Computed values

## pyrochlore Bi2Sn2O7 (space group Fd-3m), +2% biaxial strain in the (110) plane, other dimensions held
HLE16 results
remark: doubtful
directionally averaged hole effective mass (harmonic mean): 4.907 mₑ

## BaSrZn2 intermetallic (space group R3m)
HSE06 results
mean density of states in a window of roughly ±0.2 eV centred on E_F: 0.763 states/eV per atom
avg. Fermi velocity v_F: 3.498 10⁵ m/s

## C18H4Br4N4S4 (space group P-1), at 2 GPa
HSE06+D3 results
remark: doubtful
electron band mass: 1.03 mₑ

## Nb3W5 intermetallic (space group Im-3m)
PBEsol results
Poisson's ratio (Voigt–Reuss–Hill average): 0.317
longitudinal sound speed in the polycrystalline material: 5.236 km/s
polycrystalline transverse sound velocity: 2.708 km/s
elastic Debye temperature θ_D: 356.3 K

## neptunium boride (NpB12) (space group Fm-3m)
PBEsol results
remark: doubtful
average nearest-neighbour interatomic distance: 1.775 Å

## SiTe2 (space group I4/mcm), at 3 GPa
SCAN results
mean density of states in a window of roughly ±0.2 eV centred on E_F: 0.378 states/eV per atom

## Zr4CoGa3 intermetallic (space group Pmm2)
PBEsol results
mean density of states in a window of roughly ±0.2 eV centred on E_F: 0.724 states/eV per atom

## Ruddlesden–Popper Sr3V2O7 (space group I4/mmm), uniaxial strain ε = +1.2% along [100]
r2SCAN results
mean density of states in a window of roughly ±0.4 eV centred on E_F: 0.319 states/eV per atom
degree of spin polarisation around E_F: 93.88 %
max. atomic spin moment m_s: 1.011 Bohr magnetons
E(ε) − E(0): 1.033 meV atom⁻¹
tension-positive uniaxial stress: 2.499 GPa

## CaSnTeO6 (space group P312), uniaxial strain ε = +2% along [1-100]
r2SCAN results
V/N: 13.6 Å³ per atom

## Pb3CdSSe3 (space group P4mm), biaxial ε_∥ = +0.5%, (001) plane
WC results
V/N: 27.0 Å³ per atom

## Ba2SbBr (space group R-3m)
PBEsol results
ΔE_f: -1.59 eV atom⁻¹

## ZnSc2GeN4 (space group I-42m), on the lattice of ZnIn2GeN4
PBEsol results
elastic tensor component C33: 190.6 GPa
elastic tensor component C44: 60.78 GPa
Poisson's ratio (Voigt–Reuss–Hill average): 0.330
longitudinal sound speed in the polycrystalline material: 6.699 km/s
polycrystalline transverse sound velocity: 3.377 km/s
elastic Debye temperature θ_D: 476.2 K

## potassium palladium nickel hydride (K2PdNiH6) (space group P-3m1)
r2SCAN results
theoretical band gap: 0.00 eV

## Fe2Pd9Cu (space group P4/mmm)
EAM (force field) results
compression modulus: 191 GPa

## Zr4RuSi4 (space group C2/m)
PET-OMat-S (machine-learned potential) results
ΔE_f: -0.92 eV atom⁻¹

## Zn5HgSe3Te3 (space group P3m1)
HSE06 results
theoretical band gap: 1.28 eV

## cesium hydride (CsH) (space group Pm-3m), biaxial ε_∥ = +3%, (111) plane
vdW-DF-C09 results
directionally averaged hole effective mass (harmonic mean): 0.445 mₑ
E(ε) − E(0): 4.196 meV atom⁻¹
mean biaxial stress (tension positive): 0.824 GPa

## strontium lanthanum tin oxide (Sr2LaSnO) (space group P4/mmm)
PBEsol+SOC results
theoretical band gap: 0.00 eV

## palladium silicide (PdSi) (space group Pm-3m)
rSCAN results
remark: doubtful: it includes the strain energy of another functional's geometry
energy relative to the Pnma phase: 317.1 meV atom⁻¹

## BeAg2GeTe4 (space group Ama2)
HSE06 results
theoretical band gap: 0.40 eV

## Zr4O2SbS (space group P-6m2)
vdW-DF results
ΔE_f: -1.68 eV atom⁻¹

## Au2Pb5 intermetallic (space group R-3m)
PBEsol results
V/N: 28.4 Å³ per atom

## C38H52N2Te2 (space group P-1)
HISS results
theoretical lowest direct bandgap: 2.404 eV

## Hf2SnS3Se3 (space group P3m1)
rev-vdW-DF2 results
theoretical band gap: 0.15 eV

## Ni7Ag4 intermetallic (space group C2/m)
SevenNet-l3i5 (machine-learned potential) results
lowest zone-center optical phonon frequency (negative if imaginary): 49.52 cm⁻¹

## Ba2Au4Zn3Ga (space group P-4m2)
mBEEF results
mean density of states in a window of roughly ±0.2 eV centred on E_F: 0.398 states/eV per atom

## CS2 (space group P42/mnm), 3 GPa
PET-MAD-S 1.6+D3(BJ) (machine-learned potential) results
remark: without LO-TO splitting
maximum zone-center phonon frequency (no LO-TO splitting): 1534 cm⁻¹
lab value: CS2 (Cmce) at ambient pressure: highest zone-centre phonon = 1530 cm⁻¹ (ATR infrared)

## indium sulfide (InS), two-dimensional crystal
r2SCAN+D3(BJ) results
theoretical band gap: 2.21 eV

## SnGeSi8 (space group Imm2), +1% uniaxial strain along [001]
HSE06 results
longest Ge bond length in the first coordination shell: 2.411 Å
average strain perpendicular to the loading direction: -0.264 %

## yttrium gallium oxide (Y3GaO6) (space group Cmc21)
mBJ results
median photon energy hν for optical transitions: 10.24 eV

## Sn3P2Se6 (space group P-3)
r2SCAN-L results
V/N: 27.7 Å³ per atom

## CuInOTe (space group P4/nmm)
r2SCAN results
ΔE_f: -0.70 eV atom⁻¹